Simulation summary

Crystal & Symmetry & Case & experiment & Functional & Remark & Result \\
\hline
Co$_{6}$Rh & C2/m & - & - & DFT-PBEsol & - & formation enthalpy 0.05 eV per atom \\
Ni$_{2}$Au & P$\bar{3}$m1 & on the lattice of Rh2Au & - & PBEsol+DMFT & - & largest paramagnetic-state d-shell local moment at long times 0.559 μ_B; largest instantaneous d-shell magnetic moment 1.044 μ_B; quasiparticle mass enhancement 1/Z 4.074 \\
dipotassium peroxide & Cmce & +1.5% uniaxial strain along [100], other dimensions held & - & DFT (r2SCAN) & - & calculated E$_{g}$^dir 2.989 eV \\
ScTiPd$_{6}$ & P4/mmm & - & - & vdW-DF2 & doubtful: it includes the strain energy of another functional's geometry & formation enthalpy -0.63 eV per atom \\
GaBN2 & Aem2 & at 4 GPa & - & rev-vdW-DF2 & - & mean atomic volume 10.0 Å³/atom \\
LaAg$_{6}$Si$_{2}$ & P4/mmm & - & - & SCAN & - & electronic DOS in a window of about ±0.2 eV centered on the Fermi energy 0.391 states/eV per atom \\
Ga7AlAs2Sb6 & Pm & - & - & DFT (r2SCAN) & - & mean atomic volume 27.3 Å³/atom \\
Rb$_{2}$GeClBr$_{5}$ & I4mm & +2.4% biaxial strain in the (001) plane & - & MGGAC & - & CBM effective mass 0.55 mₑ \\
NpCuPO & P4/nmm & +2.4% uniaxial strain along [001], other dimensions held & - & hybrid DFT (HSE06) & - & maximum spin magnetic moment on a single atom 3.085 μ_B \\
Al$_{3}$PAs$_{2}$ & Immm & - & - & DFT (LDA) & - & formation enthalpy -0.31 eV per atom \\
La2MnIr4As3 & P-4m2 & - & - & SevenNet-l3i5 (machine-learned potential) & not the ground state & frequency of the lowest Γ-point optical mode (negative values denote imaginary frequencies) 46.64 cm-1 \\
Mo$_{5}$Ru$_{2}$ & C2/m & - & - & DFT (r2SCAN) & - & electronic DOS in a window of about ±0.2 eV centered on the Fermi energy 0.850 states/eV per atom \\
UBi$_{2}$O$_{6}$ & P$\bar{3}$m1 & - & - & hybrid DFT (HSE06) & doubtful: it includes the strain energy of another functional's geometry & formation enthalpy -2.09 eV per atom \\
HfNi$_{2}$Ru$_{4}$Zn & Amm2 & -0.75% biaxial strain in the (001) plane & - & DFT (r2SCAN) & - & mean atomic volume 13.6 Å³/atom \\
C14 Mo$_{2}$Co$_{3}$Si & - & on the lattice of Mn2Co3Si & - & WC & - & calculated band-gap energy 0.00 eV \\
BiAlBr6 & R-3 & - & BiAlBr6 (P-1): volume = 33.22 Å³/atom (diffraction) & DFT (r2SCAN) & - & mean atomic volume 29.6 Å³/atom \\
UAu$_{2}$ & Cmmm & - & UAu2 (P-3m1): volume = 20.30 Å³/atom (diffraction) & DFT-PBEsol & - & mean atomic volume 19.5 Å³/atom \\
Zr$_{4}$FeNiSb$_{2}$ & Pm & - & - & MS2 & doubtful: it includes the strain energy of another functional's geometry & formation enthalpy -0.58 eV per atom \\
copper cadmium tin sulphide & Aem2 & - & - & DFT-PBEsol & - & mean atomic volume 20.9 Å³/atom \\
Ruddlesden-Popper Ca$_{3}$Ti$_{2}$O$_{7}$ & - & at 5 GPa & Ca3Ti2O7 (Cmc21) at ambient pressure: band gap = 3.94 eV (single crystal, 300 K, optical absorption) & DFT-PBEsol & - & calculated band-gap energy 2.56 eV \\
BaFePtP2 & F222 & - & - & BLYP & doubtful: it includes the strain energy of another functional's geometry & formation enthalpy -0.70 eV per atom \\
CuGeF4 & C2/c & on the lattice of MnGeF4 & - & DFT-PBEsol & - & maximum spin magnetic moment on a single atom 0.658 μ_B \\
Sc$_{2}$TaC$_{2}$ & C2/c & -3% biaxial strain in the (001) plane, other dimensions held & - & DFT (r2SCAN) & - & mean distance to the closest neighbouring atom 2.153 angstrom; shortest C–X distance (X in the first shell) 2.070 angstrom; longest C bond length in the first coordination shell 2.316 angstrom \\
Sc$_{5}$NbRu$_{8}$In$_{2}$ & P2/m & - & - & optB86b-vdW & doubtful: it includes the strain energy of another functional's geometry & formation enthalpy -0.42 eV per atom \\